Calculated properties

When a free-standing 2D crystal of ReMo₃S₈ (Cm, monoclinic) (1 layer) is calculated with optB86b-vdW, the work function is 4.53 eV.
We ran DFT (PBE) on the (110) surface of indium lithium oxide InLiO (P4/mmm) (4.3 Å thick film) and found that its work function is 3.74 eV.
We ran DFT (PBE) on a thin film exposing the (110) face of TaNi<sub>2</sub> intermetallic (slab thickness of about 11 Å) and found that its work function is 4.71 eV.
As measured, PtSn4 (orthorhombic PtSn4, Ccce) has a work function of 4.7 eV (film, (010) face, photoemission secondary electron cut-off). When the (001) surface of PtSn<sub>4</sub> intermetallic (Ccce) (9.6 Å thick film) is calculated with DFT (PBE), the work function is 4.24 eV.
We ran rSCAN on the (110) surface of GeSiTi (F222) (8.4 Å thick film) and found that its work function is 4.11 eV.
We ran r2SCAN meta-GGA on a (11-20) film of ScB2 (about 8 Å thick) and found that its work function is 3.77 eV.
We ran DFT (PBEsol) on the (10-10) surface of tantalum molybdenum nitride TaMoN<sub>2</sub> (P-3m1) (7.5 Å thick film) and found that its work function is 4.46 eV.
When the (100) surface of AgAl<sub>3</sub> intermetallic (C2/m) (9.6 Å thick film) is calculated with DFT (PBE), the work function is 4.05 eV.
We ran DFT (PBEsol) on the (110) surface of NiCu intermetallic (C2/m) (4.7 Å thick film) and found that its work function is 4.45 eV.
We ran r2SCAN meta-GGA on the (001) surface of MoAl12 (Im-3) (7.5 Å film) and found that its work function is 4.14 eV.
We ran DFT-LDA on the (001) surface of FeB-type SiTi (Pnma) (4.9 Å thick film) and found that its work function is 4.57 eV.
When the (001) surface of CSi<sub>2</sub> (Fd-3m) (10.1 Å thick film) is calculated with r2SCAN meta-GGA, the work function is 4.43 eV.